Calculated properties

The (100) surface of CoAl6 [C2/m] (12.9 Å film) was studied in r2SCAN, where its calculated band gap equals 0.0 eV.
ordered Mg0.5Zn0.5O [Pmc21] was studied in PBEsol, where its calculated band gap equals 2.0 eV. Experiment gives Mg0.5Zn0.5O (alloy) a band gap of 4.5 eV (film).
Within HSE06@PBE, a freestanding sheet of 3R-MoS2 [R3m] (2 layers) is found to have a calculated band gap of 1.7 eV.
CsCl-type LiAg [Pm-3m] was studied in PBEsol, where its calculated band gap equals 0.0 eV.
Within PBEsol, a (0001) surface slab of Si3N4 (about 7 Å thick, with As for the outermost N) is found to have a calculated band gap of 1.2 eV.
A (110)-oriented surface of hafnium iridium silicide HfIrSi2 [Pmn21] (9.9 Å film) was studied in PBEsol, where its calculated band gap equals 0.0 eV.
A (111)-oriented surface of fcc Au (16.5 Å film) was studied in PBEsol+D3(BJ), where its calculated band gap equals 0.0 eV. Experiment gives bulk Au (Fm-3m) a band gap of 0 eV (a metal, no gap).
trigonal K2GeF6 was studied in HSE06@PBE, where its calculated band gap equals 8.5 eV.
the strontium zirconium oxide SrZrO3 [Imma] was studied in HSE06, where its calculated band gap equals 5.1 eV.
Within PBEsol, the tungsten molybdenum nitride WMoN [Imma] is found to have a calculated band gap of 0.0 eV.
The (11-20) surface of InGa2Sb2Bi [P3m1] (8.9 Å film) was studied in PBEsol, where its calculated band gap equals 0.4 eV.
A freestanding sheet of BN [P-6m2] (5 layers) was studied in LDA, where its calculated band gap equals 4.2 eV. Experimentally, BN (P-6m2) has an optical gap of 5.83 eV (film, 1 layer, UV-vis absorption).
A (010)-oriented surface of ordered Hf0.5Zr0.5O2 [Pmmn] (7.1 Å film) was studied in HSE06@PBE, where its calculated band gap equals 5.4 eV.
InAlO3 [C2/m] was studied in PBE, where its calculated band gap equals 2.3 eV.
A sheet of GeSSe was studied in PBE (remark: doubtful: the gap is so narrow that the bands may be crossed or inverted), where its calculated band gap equals 0.1 eV.
Within PBE, the (101) surface of Bi2O2Se [I4/mmm] (7.4 Å film) is found to have a calculated band gap of 1.5 eV.
Within r2SCAN, V4Fe4BiSb3 [P-43m] is found to have a calculated band gap of 0.6 eV.
Within HSE06, ordered Al0.2Sc0.8N [I4/m] is found to have a calculated band gap of 1.3 eV.
ordered NaTa0.5Nb0.5S3 [R3] was studied in GW (G0W0 from PBE), where its calculated band gap equals 1.6 eV.
Within PBE, tetragonal InAgS2 is found to have a calculated band gap of 0.4 eV. In the lab, it shows a band gap of 1.87 eV (chalcopyrite, direct).
the cesium silver bismuth bromide Cs2AgBiBr6 [P4/mmm] was studied in HSE06, where its calculated band gap equals 0.0 eV. In the lab, Cs2AgBiBr6 (double perovskite, Fm-3m) shows a band gap of 1.9 eV.
cubic BiRb3 [Fm-3m] was studied in PBE0, where its calculated band gap equals 1.2 eV.
rock salt YN [Fm-3m] was studied in PBE, where its calculated band gap equals 0.2 eV. In the lab, it shows a band gap of 1.5 eV.
Within HSE06, CrBr3 [R-3] is found to have a calculated band gap of 2.9 eV. In experiments on CrBr3 (R-3), the optical gap is 1.68 eV (4.2 K, optical absorption).